At the DFT-PBEsol level, SnHgCdSe4 (I-4, No. 82) shows a density of 6.448 g/cm³, a mean distance to the nearest neighbour of 2.589 Å, a lattice constant a of 5.791 Å, a lattice constant c of 11.48 Å and a mean distance from the Se site to its 3 nearest neighbours of 2.627 Å.
At the DFT-PBEsol level, MoSi (Cmmm, No. 65) shows a density of 7.303 g/cm³, a mean distance to the nearest neighbour of 2.519 Å, a lattice constant a of 3.245 Å, a lattice constant b of 4.511 Å, a lattice constant c of 3.853 Å and a mean distance from the Mo site to its 12 nearest neighbours of 2.755 Å.
According to DFT-PBE, In3AlN4 (Pm-3m, No. 221) (in the unit cell of ScIn3N4) has a computed band gap of 0.00 eV.
At the B3PW91 level, Ge4SSe2Te (Pm, No. 6) (-1.5% [010] uniaxial strain) shows a computed band gap of 1.43 eV.
According to DFT (LDA), Ge2SiN4 (Pm) (-1% uniaxial strain along [010]) has a volume of 11.4 Å³ per atom.
According to DFT-PBEsol, HfZrO4 (R-3m) has an energy of formation of -3.57 eV per atom.
At the DFT-r2SCAN level, Sn2PbBaO6 (P4/mmm, No. 123) (+0.5% [001] uniaxial strain) shows a mean transverse strain of -0.121 %.
At the DFT-r2SCAN level, rock-salt RbBr (Fm-3m, No. 225) shows a mean electron mass of 0.39 electron masses.
At the BLYP level, CsCl-type ZnTi (remark: without LO-TO splitting) shows a top optical phonon of 193 cm⁻¹.
At the DFT-r2SCAN level, a sheet of GaSe (uniaxial ε = -1% along the shortest lattice translation) shows an ionization potential of 6.09 eV.
According to RPBE, luzonite-type InGa3N4 (remark: doubtful: it includes the strain energy of another functional's geometry) has an energy of formation of -0.12 eV per atom.
At the rigid-ion Morse (force field) level, SnSiO4 (Pmma) shows a bulk modulus of 97 GPa.
According to DFT-PBEsol, PbNiPd (P4/nmm, No. 129) has a computed band gap of 0.00 eV.
According to DFT (LDA), ScGdO3 (P3m1, No. 156) has a lattice constant a of 3.528 Å, a lattice constant c of 5.596 Å, a density of 6.888 g/cm³ and a mean distance to the nearest neighbour of 2.142 Å. Experimentally, ScGdO3 (perovskite, Pnma) has a density of 6.638 g/cm³ (from unit-cell volume).
At the PBE0@PBE level, MgSn3O4 (Amm2, No. 38) ((001) in-plane biaxial strain of +0.8%) shows a computed smallest direct gap of 3.625 eV.
At the DFT-PBEsol level, rutile TiO2 (P42/mnm) (+0.75% biaxial strain in the (100) plane) shows a volume of 10.4 Å³ per atom. Experimentally, unstrained TiO2 (P42/mnm) has a volume of 10.41 Å³/atom (diffraction).
At the DFT-PBEsol level, LuSc2F9 (Cmmm) shows a lowest optical phonon at the zone centre (negative if imaginary) of 16.36 cm⁻¹, a mean electronic relative permittivity of 2.179 and a long-wavelength refractive index (mean over directions) of 1.476.
According to DFT-PBEsol, AlAg (R-3m, No. 166) ((0001) in-plane biaxial strain of -1.2%) has a strain normal to the (0001) plane of 0.828 %.
At the DFT-r2SCAN level, a sheet of W2SSe3 (uniaxially strained in-plane by +0.8%, normal to a shortest lattice vector) (remark: doubtful) shows an ionization potential of 5.62 eV.
At the DFT-PBE level, NbAlCa2O6 (P4/mmm, No. 123) shows a volume of 11.8 Å³ per atom.
According to MACE-MPA-0 (machine-learned potential), CePdSn (F-43m) has a volume of 25.9 Å³ per atom. Experiment gives CePdSn (Pnma) a volume of 23.61 Å³/atom (diffraction).
At the DFT-PBE level, La2LuAl3O9 (P-3m1) shows an energy of formation of -3.19 eV per atom.
According to GLLB-SC, Sn2Ge3SiN8 (Pm, No. 6) has a mean electron mass of 0.24 electron masses.
At the DFT-PBE level, a sheet of Bi2ZnTe4 (ε_biax = +1.2% in plane) shows a hole mass (harmonic mean over directions) of 0.425 m_e, an energy relative to the unstrained cell of 1.760 meV/atom and a mean in-plane stress, positive in tension of 1.036 N/m.